Simulation summary

Q: What does r²SCAN give for monoclinic Al₂Cu₂HgTe₈Zn₃ [C2]?
A: The formation energy is -0.45 eV/atom.

Q: What does a learned potential, on slabs that it relaxed and DFT didn't give for monoclinic F₆H₈Ni₁₂O₁₄Zn [C2/m] (face: (2 0 1))?
A: The mean surface energy of the equilibrium shape, from slabs that a learned potential relaxed and DFT didn't is 0.59 J/m², the share of the equilibrium shape on its main form of face, from slabs that a learned potential relaxed and DFT didn't is 30 %, the flatness of the equilibrium shape, from slabs that a learned potential relaxed and DFT didn't is 1.14, the elongation of the equilibrium shape, from slabs that a learned potential relaxed and DFT didn't is 2.05, the sphericity of the equilibrium shape, from slabs that a learned potential relaxed and DFT didn't is 0.84 and the share of the equilibrium shape on {201}, from slabs that a learned potential relaxed and DFT didn't is 15 %.

Q: What does r2SCAN+rVV10 give for monoclinic Br₂ClPr [P2₁/m]?
A: The density-of-states mass of the electrons is 1.23 mₑ, the density-of-states mass of the holes is 3.06 mₑ, the electrons' least distance to the next band, among the states near their edge is 0.18 eV, the electron mass in the lightest direction is 1.06 mₑ, the electron mass in the heaviest direction is 1.98 mₑ and the distance from the electrons' edge to the other spin's is 0.00 eV.

Q: What does HSE give for Ba2MgSe3 [Pnma]?
A: The calculated band gap is 2.86 eV.

Q: What does r2SCAN+rVV10 give for orthorhombic Ni₃Th [Cmcm]?
A: The formation energy is -0.24 eV/atom.

Q: What does r²SCAN give for orthorhombic CoTe₂ [Pnnm]?
A: The largest atomic moment is 1.17 μB, the magnetisation is 0.17 T, the size of the spin polarisation at Fermi level is 100 % and the lead of parallel spins over the best other order is 86 meV per magnetic atom.

Task: estimate the r²SCAN result for tetragonal Au₄Ta₃ [P4/nmm].
Answer: density 17.97 g/cm³, energy above competing phases 13 meV/atom, cohesive energy 5.48 eV/atom and states at Fermi level 0.41 per eV per atom

Q: What does r2SCAN+rVV10 give for tetragonal As₄BeGa₂Li₂Zn [P4̄m2]?
A: The bulk modulus is 69 GPa.

Q: What does r²SCAN give for TiO2 [C2/m]?
A: The mean surface energy of the equilibrium shape is 0.37 J/m², the share of the equilibrium shape on its main form of face is 62 %, the flatness of the equilibrium shape is 2.93, the elongation of the equilibrium shape is 1.5, the sphericity of the equilibrium shape is 0.68 and the formation energy of a 5 nm particle is -3.207 eV per atom.
In experiments on TiO2 (rutile, P42/mnm), the mean surface energy is 2.2 J/m² (surface enthalpy).

Task: estimate the r²SCAN result for cubic BNaPd₆Y [F4̄3m].
Answer: shear modulus 52 GPa and Young's modulus 138 GPa

Q: What does HSE give for Cs3KAu4 [P4/mmm]?
A: The calculated band gap is 0.41 eV.

Q: What does r2SCAN+rVV10 give for monoclinic Bi₃IO₄ [P2/c]?
A: The formation energy is -1.27 eV/atom.

Task: estimate the GGA-PBEsol result for Nd2O3 [P-3m1].
Answer: energy to lift an f electron into the empty bands, in the Hubbard-I limit 6.0 eV

Q: What does r2SCAN+U give for lyonsite-type Li₂Mo₃Ni₂O₁₂?
A: The shear modulus is 36 GPa and the Young's modulus is 92 GPa.

Task: estimate the r2SCAN+rVV10 result for orthorhombic As₂CaFe₄O₂₄S₄ [Fddd].
Answer: net magnetic moment 0.00 μB/atom

Task: estimate the HSE result for monoclinic N₄Si₃ [P2/m].
Answer: calculated least direct gap 5.03 eV
In experiments on N4Si3 (cubic spinel, Fd-3m), the band gap is 4.8 eV (powder, soft X-ray absorption and emission spectroscopy).

Task: estimate the r2SCAN+rVV10 result for triclinic BrFeN₇₀W₄ [P1].
Answer: shear modulus 5 GPa and Young's modulus 13 GPa

Q: What does r²SCAN give for tetragonal AsZr₃ [P4/nmm]?
A: The volume is 22.2 Å³/atom.

Q: What does r²SCAN give for a (31̄2̄1)-oriented rhombohedral Rh₃Zn₄ surface [R3̄]?
A: The work function is 4.48 eV.

Q: What does G0W0 with spin-orbit coupling give for monoclinic BiF₂InO₂ [P2/c]?
A: The calculated band gap is 4.17 eV.

Task: estimate the r²SCAN result for monoclinic GdGe₂₈NaSe₂₄Te₆ [Pm].
Answer: formation energy -0.24 eV/atom

Task: estimate the the study of doping limits (r2SCAN+rVV10, against HSE06's band edges) result for tetragonal CdN₆Sn₃Zn₂ [I4̄].
Answer: p-type doping limit above the valence-band top 1.49 eV and n-type doping limit below the conduction-band bottom -1.63 eV

Q: What does r²SCAN give for rhombohedral H₆N₃Y [R3̄]?
A: The net magnetic moment is 0.00 μB/atom.

Task: estimate the DD-r2SCANH with spin-orbit coupling result for hexagonal Ba₂BiNaSe [P6₃/mmc].
Answer: excess of the least direct gap over the band gap by DD-r2SCANH 0.56 eV

Q: What does r²SCAN give for the (210) surface of NiGe2 [Cmce] (no spin)?
A: The work function is 4.64 eV.

Task: estimate the r²SCAN result for a (001)-oriented tetragonal BCo₂ surface [I4/mcm].
Answer: surface energy 2.79 J/m2

Q: What does r2SCAN+rVV10 give for tetragonal PbSe₄Sr₃ [P4/nmm]?
A: The calculated band gap is 1.49 eV.

Q: What does G0W0 from r2SCAN (with r2SCAN's spin-orbit coupling added) give for HgCd3Te4 [I-42m]?
A: The calculated least direct gap by G0W0 with spin-orbit coupling is 1.02 eV and the calculated excess of the least direct gap over the band gap by G0W0 with spin-orbit coupling is 0.00 eV.

Q: What does r²SCAN give for orthorhombic S₈Zn₉ [Imm2]?
A: The density is 4.24 g/cm³ and the cohesive energy is 2.98 eV/atom.

Task: estimate the r²SCAN result for SrB2O3F2 [P21/c].
Answer: net magnetic moment 0.00 μB/atom

Task: estimate the r2SCAN+rVV10 result for rhombohedral Br₂C₁₆Ca₃ [R3̄m].
Answer: density 2.84 g/cm³, energy above competing phases 35 meV/atom, cohesive energy 6.70 eV/atom and states at Fermi level 0.14 per eV per atom

Q: What does r²SCAN give for monoclinic Na₂O₁₀Sr₄ [C2/m]?
A: The volume is 15.5 Å³/atom.